orthorhombic strontium indate (space group Pnma, #62), biaxially strained by -1.6% in the (001) plane by GGA-PBEsol => volume per atom 12.9 Å³/atom; vs experiment: unstrained SrIn2O4 (Pnma): volume 13.10 Å³/atom (diffraction)
cubic Co2Ge3Si (space group Pn-3m, #224) by GGA-PBEsol => calculated electronic band gap 0.00 eV
cubic Ag2AlY (space group Fm-3m, #225) by WC => volume per atom 19.2 Å³/atom
rhombohedral strontium carbonate (space group R3m, #160) by rev-vdW-DF2 => calculated minimum direct band gap 4.621 eV
rhombohedral Li3NbS3Te (space group R3m, #160) by r²SCAN => lowest zone-center optical phonon frequency (negative if imaginary) 60.63 cm⁻¹, relative permittivity ε_r (electronic contribution, averaged over directions) 3.366, orientationally averaged refractive index in the long-wavelength limit 1.835, birefringence (n_e − n_o) 0.101
monoclinic Pd5Sn (space group C2, #5) by GGA-PBEsol (remark: doubtful: it relaxed to a cell whose proportions differ from the given one's by over 8%; without LO-TO splitting) => highest Γ-point phonon frequency 211 cm⁻¹
orthorhombic AlInO4Zn (space group Imma, #74) by r2SCAN+D4 => low-frequency dielectric constant 10.5
K4SeSO6 (space group P3m1), -1% biaxial strain in the (0001) plane by GGA-PBEsol => strain-induced change in total energy 0.685 meV atom⁻¹, ⟨σ_∥⟩ (tension positive) -0.599 GPa